First-principles data

* mullite-type Ga₄Bi₂O₉: r2SCAN0 shear modulus of a randomly oriented polycrystal 63.1 GPa, polycrystalline elastic modulus E 160 GPa, isotropic Poisson's ratio 0.265, stiffness matrix element C11 160 GPa, stiffness matrix element C12 83.8 GPa, stiffness matrix element C13 65.9 GPa
* zinc blende mercury(II) selenide (space group F4̄3m, no. 216): r2SCANh shear modulus of a randomly oriented polycrystal 14.6 GPa, polycrystalline elastic modulus E 40.0 GPa, isotropic Poisson's ratio 0.373, stiffness matrix element C11 62.5 GPa, stiffness matrix element C12 47.1 GPa, stiffness matrix element C13 47.1 GPa; vs observed: shear modulus 14.8 GPa (isotropic average of measured elastic constants), Poisson's ratio 0.361 (isotropic average of measured elastic constants), C11 59.5 GPa (300 K, 10 MHz ultrasonic pulse-echo), C12 51 GPa (single crystal)
* zirconium orthogermanate (space group I4₁/a, no. 88): HSE06+D3 shear modulus of a randomly oriented polycrystal 104 GPa, polycrystalline elastic modulus E 273 GPa, isotropic Poisson's ratio 0.312, stiffness matrix element C11 445 GPa, stiffness matrix element C12 187 GPa, stiffness matrix element C13 147 GPa
* braunite (Mn₇SiO₁₂): r2SCAN shear modulus of a randomly oriented polycrystal 70.1 GPa, polycrystalline elastic modulus E 187 GPa, isotropic Poisson's ratio 0.334, stiffness matrix element C11 279 GPa, stiffness matrix element C12 134 GPa, stiffness matrix element C13 140 GPa
* Al₂Co₃Si₃O₁₂ garnet: HSE06 shear modulus of a randomly oriented polycrystal 90.2 GPa, polycrystalline elastic modulus E 232 GPa, isotropic Poisson's ratio 0.286, stiffness matrix element C11 306 GPa, stiffness matrix element C12 118 GPa, stiffness matrix element C13 118 GPa
* rock-salt AgBr (space group Fm-3m): AM05 shear modulus of a randomly oriented polycrystal 9.70 GPa, polycrystalline elastic modulus E 27.2 GPa, isotropic Poisson's ratio 0.402, stiffness matrix element C11 66.0 GPa, stiffness matrix element C12 36.6 GPa, stiffness matrix element C13 36.6 GPa; vs observed: shear modulus 8.7 GPa (treated as isotropic solid), Young's modulus 25.3 GPa, Poisson's ratio 0.399, C11 56.3 GPa (cubic, single crystal, 298 K), C12 33 GPa (single crystal, 293 K, ultrasonic)
* half-Heusler titanium cobalt antimonide: HSEsol shear modulus of a randomly oriented polycrystal 92.2 GPa, polycrystalline elastic modulus E 235 GPa, isotropic Poisson's ratio 0.276, stiffness matrix element C11 324 GPa, stiffness matrix element C12 100 GPa, stiffness matrix element C13 100 GPa; vs observed: Young's modulus 196 GPa (half-Heusler, polycrystal, PEM)
* Ga₂Au (space group Fm3̄m, no. 225): optB86b-vdW shear modulus of a randomly oriented polycrystal 16.5 GPa, polycrystalline elastic modulus E 46.0 GPa, isotropic Poisson's ratio 0.395, stiffness matrix element C11 86.7 GPa, stiffness matrix element C12 65.7 GPa, stiffness matrix element C13 65.7 GPa
* cubic europium(II) titanate: r2SCAN0 shear modulus of a randomly oriented polycrystal 131 GPa, polycrystalline elastic modulus E 324 GPa, isotropic Poisson's ratio 0.241, stiffness matrix element C11 385 GPa, stiffness matrix element C12 121 GPa, stiffness matrix element C13 121 GPa; vs observed: Young's modulus 280 GPa (from the resonant ultrasound elastic moduli of Li et al.), C11 307.2 GPa (cubic perovskite, single crystal, 288 K, resonant ultrasound spectroscopy), C12 107.1 GPa (at 288 K, by resonant ultrasound spectroscopy, on a single crystal)
* RbCaF3 (space group Pm-3m): r2SCAN0 shear modulus of a randomly oriented polycrystal 30.6 GPa, polycrystalline elastic modulus E 77.8 GPa, isotropic Poisson's ratio 0.271, stiffness matrix element C11 125 GPa, stiffness matrix element C12 22.4 GPa, stiffness matrix element C13 22.4 GPa; vs observed: shear modulus 27.28 GPa (cubic perovskite, 298 K, Hill average of measured single-crystal elastic constants, ultrasonic pulse), Poisson's ratio 0.27 (perovskite, 298 K, Hill average of measured single-crystal constants, ultrasonic pulse)
* barium boride (space group Pm3̄m, no. 221): PBE+D3 shear modulus of a randomly oriented polycrystal 137 GPa, polycrystalline elastic modulus E 316 GPa, isotropic Poisson's ratio 0.152, stiffness matrix element C11 402 GPa, stiffness matrix element C12 26.4 GPa, stiffness matrix element C13 26.4 GPa; vs observed: Young's modulus 385.4 GPa (293 K)
* cubic perovskite strontium metagermanate: r2SCAN shear modulus of a randomly oriented polycrystal 136 GPa, polycrystalline elastic modulus E 331 GPa, isotropic Poisson's ratio 0.214, stiffness matrix element C11 332 GPa, stiffness matrix element C12 124 GPa, stiffness matrix element C13 124 GPa